First-principles data

Compound  Space group  System  Functional  Remark  Result  observed
K2AuYCl6  Fm-3m  on the lattice of K2AuSbCl6  r²SCAN  doubtful  average electron effective mass 0.50 m_0  -
Mo3N4Nb  P-3m1  -  PET-OMAD-S (machine-learned potential)  -  bulk modulus K 338 GPa  -
rock-salt sodium bromide  Fm-3m  -  optB88-vdW  -  harmonic average of the effective mass of holes over crystal directions 1.003 m_0; isotropic shear modulus μ (Hill approximation) 13.04 GPa; Hill-averaged Young's modulus 32.82 GPa; single-crystal elastic constant C11 48.62 GPa; single-crystal elastic constant C12 9.57 GPa  shear modulus 11.6 GPa, Young's modulus 29.26 GPa (NaCl structure, polycrystal, 298 K, Voigt-Reuss-Hill average of single-crystal constants, from single-crystal elastic constants), C11 38.7 GPa (rock-salt, single crystal, 293 K), C12 9.86 GPa (4.2 K)
GeO6Si2  C222  +1.5% biaxial strain in the (001) plane  GGA-PBE  -  V/N 15.0 Å^3/atom  -